DFT results

When ordered Mg<sub>0.5</sub>Zn<sub>0.5</sub>H<sub>2</sub>O<sub>2</sub> [P2/m] (+2.4% biaxial strain in the (100) plane, other dimensions held) is calculated with PBE+D4, the calculated minimum vertical band gap is 2.855 eV. We ran PBE0@PBE on a sheet of WMo2S4TeSe (-3% biaxial strain in its plane) and found that its calculated minimum vertical band gap is 2.884 eV. We ran HSE06@PBE on PdPtS<sub>4</sub>O<sub>10</sub> [P-1] (on the lattice of PdPtSe4O10) and found that its calculated minimum vertical band gap is 2.485 eV. When CaCH<sub>2</sub>O<sub>3</sub>Cl [C2/m] (-1.5% biaxial strain in the (001) plane, other dimensions held) is calculated with GGA-PBEsol, the calculated minimum vertical band gap is 3.562 eV. When ordered CsPbCl<sub>2.5</sub>Br<sub>0.5</sub> [Cmmm] is calculated with PBE0@PBE, the calculated minimum vertical band gap is 3.301 eV. When CdP [Pbca] is calculated with GGA-PBE, the calculated minimum vertical band gap is 0.649 eV. We ran revPBE on a two-dimensional crystal of ordered Sn<sub>0.5</sub>Ge<sub>0.5</sub>S<sub>2</sub> and found that its calculated minimum vertical band gap is 1.239 eV. We ran HSE06@PBE on ordered Hf<sub>0.5</sub>Zr<sub>0.5</sub>GeO<sub>4</sub> [P422] and found that its calculated minimum vertical band gap is 5.821 eV. We ran GGA-PBEsol on CuAu-ordered AlInAs2 [P-4m2] (+1.6% uniaxial strain along [110], other dimensions held) and found that its calculated minimum vertical band gap is 0.512 eV. When ordered W<sub>0.25</sub>Mo<sub>0.75</sub>Se<sub>1.25</sub>Te<sub>0.75</sub> [P3m1] (at 8 GPa) is calculated with LDA (remark: doubtful: the gap is so narrow that the bands may be crossed or inverted), the calculated minimum vertical band gap is 1.010 eV. When K<sub>2</sub>Zn<sub>6</sub>O<sub>7</sub> [P4<sub>2</sub>/mnm] is calculated with HSE06@PBE, the calculated minimum vertical band gap is 2.574 eV. When Sn<sub>2</sub>HfGeSi<sub>2</sub>N<sub>8</sub> [Pm] (-0.8% biaxial strain in the (001) plane) is calculated with LDA, the calculated minimum vertical band gap is 1.633 eV. When Cu<sub>3</sub>In<sub>2</sub>AlO<sub>6</sub> [C2/m] (+4.5% uniaxial strain along [001]) is calculated with GLLB-SC, the calculated minimum vertical band gap is 2.302 eV. Measurements on unstrained MgGeO3 (Pbca) find an optical gap of 5.68 eV (polycrystal, 295 K, diffuse reflectance). We ran GLLB-SC on MgGeO3 [R-3] (on the lattice of MgSiO3) and found that its calculated minimum vertical band gap is 7.672 eV. We ran GGA-PBEsol on Pb<sub>2</sub>TiSnO<sub>6</sub> [Pmm2] (-0.75% biaxial strain in the (001) plane) and found that its calculated minimum vertical band gap is 2.147 eV. When Sc2In3B3N8 [Pm] is calculated with LDA, the calculated minimum vertical band gap is 0.979 eV. When AgCl (Fm-3m) is measured, the smallest direct gap is 5.15 eV. We ran GW (G0W0@LDA) on CsCl-type AgCl and found that its calculated minimum vertical band gap is 3.760 eV. When BeF<sub>2</sub> [Fm-3m] is calculated with HSE06@PBE, the calculated minimum vertical band gap is 9.496 eV. Experiment gives unstrained ZnO (P63mc) a band gap of 3.2 eV (300 K). We ran RPBE on ZnO [P4<sub>2</sub>/mnm] (+2% uniaxial strain along [001]) and found that its calculated minimum vertical band gap is 1.128 eV. We ran r²SCAN on ZrMoO<sub>5</sub> [I4mm] (at 5 GPa) and found that its calculated minimum vertical band gap is 1.327 eV. When W<sub>2</sub>MoS<sub>6</sub> [P3m1] (-1.5% biaxial strain in the (0001) plane) is calculated with PBE0@PBE, the calculated minimum vertical band gap is 3.083 eV. In the lab, MgZn2O3 (alloy, P63mc) shows a band gap of 3.99 eV (film, optical transmission). When MgZn2O3 [I-4m2] (+2.4% biaxial strain in the (001) plane) is calculated with vdW-DF-C09, the calculated minimum vertical band gap is 1.448 eV. We ran PW91 on PbZnS<sub>2</sub> [P3m1] and found that its calculated minimum vertical band gap is 1.685 eV. When ZnCd<sub>5</sub>Te<sub>6</sub> [P31m] (-2% biaxial strain in the (0001) plane) is calculated with HSEsol, the calculated minimum vertical band gap is 1.411 eV.